Calculated properties

| formula | space group | method | remark | result | lab value |
|---|---|---|---|---|---|
| As2NaSn2 | #166 | r2SCAN+rVV10 | - | maximum directional plasma frequency ωp,max 3.06 eV; in-plane averaged ωp 3.06 eV | - |
| Cd2LaO6Sb | #7 | DD-r2SCANH with spin-orbit coupling | - | calculated band gap 4.15 eV | - |
| BaI2 | Pmn21 | r2SCAN+rVV10 | - | volume 47.8 Å³ per atom | BaI2 (Pnma): volume 42.18 Å³/atom (diffraction) |
| Cu2HfTe4Tl2 | #12 | r2SCAN+rVV10 | - | volume 27.3 Å³ per atom | - |
| Y6UO12 | R-3 | r²SCAN | - | ρ_calc 5.98 g/cm^3; formation energy ΔEcp relative to the most competing phases -24 meV/atom; cohesive energy of the solid 7.22 eV per atom | - |
| As2K2Pd | #63 | r2SCAN, of the electrons alone, at long wavelengths | - | birefringence Δn 0.633 | - |
| Mg2N2Sr | #164 | r2SCAN+rVV10 | with a line 93% as strong at 437 cm⁻¹ | strongest Raman mode frequency 364 1/cm | - |
| L12 ScGa3 | Pm-3m | r²SCAN | - | magnetic moment per atom 0.00 μB per atom | - |